First-principles data

* Tl2PtCl6 (Fm-3m): HSE06 calculated direct band gap 2.60 eV, calculated E_gap with SO coupling 2.56 eV
* CaCr2O4 (Pnma): HSE06 calculated direct band gap 4.70 eV
* Er3Fe5O12 (Ia-3d): HSE06 (remark: 4f levels left out) calculated direct band gap 3.30 eV
* spinel CdAl2S4 (Fd-3m): HSE06 calculated direct band gap 3.54 eV, calculated E_gap with SO coupling 3.49 eV [experiment: CdAl2S4 (I-4): band gap 3.82 eV (single crystal, 295 K, transmittance and reflectance); CdAl2S4 (I-4): optical gap 3.94 eV (assuming a direct transition, at 85 K, from optical transmittance and reflectance, on a single crystal)]
* Ca3Ga2N4 (C2/c): HSE06 calculated direct band gap 3.18 eV, calculated E_gap with SO coupling 3.18 eV
* Ba5Bi2O2 (C2/m): HSE06 calculated direct band gap 0.25 eV
* Ge2TeS (P21/m): r²SCAN calculated direct band gap 0.86 eV
* CaLaCrMoO6 (Pc): HSE06 calculated direct band gap 1.57 eV